Computed values

Crystal & Space group & System & Theory & Remark & Highest phonon wavenumber at q = 0 (without LO–TO splitting) [cm⁻¹] & experimental value \\
\hline
YLuAl2O6 & I-42m, No. 121 & - & MACE-MPA-0 (machine-learned potential) & without LO-TO splitting & 788 & - \\
Ga$_{3}$Al$_{3}$N$_{5}$P & Cm & - & MACE-MPA-0 (machine-learned potential) & without LO-TO splitting & 708 & - \\
PtAg2H2 & Immm & - & PET-MAD-S 1.6 (machine-learned potential) & without LO-TO splitting & 1993 & - \\
Ni$_{2}$SSe & P$\bar{6}$m2 & at 3 GPa & PET-MAD-S 1.6 (machine-learned potential) & without LO-TO splitting & 257 & - \\
TlCdCl3 & Pm-3m & - & DFT-PBE & without LO-TO splitting & 232 & - \\
InGa3N4 & P-4m2 & -1.2% biaxial strain in the (001) plane & GFN1-xTB (tight binding) & without LO-TO splitting & 496 & - \\
GaInO$_{3}$ & R3m & - & DFT-PBEsol & without LO-TO splitting & 633 & - \\
FePtNi & Imm2 & - & EAM (force field) & without LO-TO splitting & 259 & - \\
Na$_{6}$CSe & R$\bar{3}$m & - & PET-OMat-S (machine-learned potential) & without LO-TO splitting & 397 & - \\
ScAl$_{2}$InO$_{6}$ & R3 & - & MACE-MPA-0 (machine-learned potential) & without LO-TO splitting & 669 & - \\
4H-carborundum & - & +1.2% biaxial strain in the (0001) plane & DFT-PBE & without LO-TO splitting & 887 & unstrained SiC (3-layer polytype, F-43m): highest zone-centre phonon 795 cm⁻¹ (Raman) \\
Si$_{2}$GeSn & P$\bar{4}$m2 & -1% uniaxial strain along [001] & GFN1-xTB (tight binding) & without LO-TO splitting & 352 & - \\
FeCuBC & Amm2 & - & PET-OMat-S (machine-learned potential) & not the ground state; without LO-TO splitting & 982 & - \\
ScAl3O6 & Cm & - & SevenNet-l3i5 (machine-learned potential) & without LO-TO splitting & 778 & - \\
In$_{2}$GaAsSb$_{2}$ & P3m1 & -1% uniaxial strain along [1-100] & PET-OMat-S (machine-learned potential) & without LO-TO splitting & 199 & - \\
Cs$_{2}$Zn$_{3}$N$_{2}$O & P6/mmm & - & MACE-MPA-0+D3(BJ) (machine-learned potential) & without LO-TO splitting & 785 & - \\
potassium tantalum oxide & R$\bar{3}$ & - & DFT-PBEsol & without LO-TO splitting & 775 & KTaO3 (phase not stated): highest zone-centre phonon 829 cm⁻¹ (2 K, LO4 mode, normalized to zero stress, stress-induced Raman) \\
RuCu$_{3}$ & Cmmm & - & PET-OMat-S (machine-learned potential) & without LO-TO splitting & 260 & - \\
TaFe2 & Fd-3m & - & DFT-PBEsol & without LO-TO splitting & 373 & - \\
Bi$_{3}$SbSe$_{6}$ & R$\bar{3}$m & - & PBE+D3(BJ) & without LO-TO splitting & 187 & - \\
lithium zinc phosphide & F$\bar{4}$3m & - & rSCAN & without LO-TO splitting & 379 & highest zone-centre phonon 363 cm⁻¹ (Raman scattering) \\
half-Heusler LuPtBi & - & - & SevenNet-0 (machine-learned potential) & without LO-TO splitting & 118 & - \\
MnFe2Ni & C2/m & - & MEAM (force field) & without LO-TO splitting & 262 & - \\
GeSi5 & I-4m2 & - & PET-OMat-S (machine-learned potential) & without LO-TO splitting & 491 & - \\
α-germanium(IV) nitride & - & - & PET-MAD-S 1.6 (machine-learned potential) & without LO-TO splitting & 887 & Ge3N4 (Fd-3m): highest zone-centre phonon 854 cm⁻¹ (polycrystal, Raman) \\
HfTiNi$_{2}$Sn$_{2}$ & Pmn2$_{1}$ & +4.5% biaxial strain in the (100) plane & DFT-PBE & without LO-TO splitting & 227 & - \\
TaNbC2 & P4/mmm & - & DFT-PBEsol & without LO-TO splitting & 611 & - \\
HfMo$_{2}$N$_{3}$ & P$\bar{3}$m1 & - & SevenNet-l3i5 (machine-learned potential) & without LO-TO splitting & 540 & - \\
magnesium metasilicate & C2/m & -1.5% biaxial strain in the (100) plane & MACE-MPA-0 (machine-learned potential) & without LO-TO splitting & 1008 & unstrained MgSiO3 (R-3): highest zone-centre phonon 802 cm⁻¹ (powder, 293 K, Raman spectroscopy) \\
BaAg$_{2}$Se$_{2}$ & I4/mmm & - & SevenNet-0 (machine-learned potential) & without LO-TO splitting & 145 & - \\
hafnium chloronitride & R$\bar{3}$m & +2.4% biaxial strain in the (0001) plane & PBE+D3(BJ) & without LO-TO splitting & 622 & unstrained HfNCl (R-3m): highest zone-centre phonon 633 cm⁻¹ (Raman spectroscopy) \\
In$_{5}$PS$_{4}$Cl$_{2}$ & Amm2 & - & DFT-PBE & without LO-TO splitting & 502 & - \\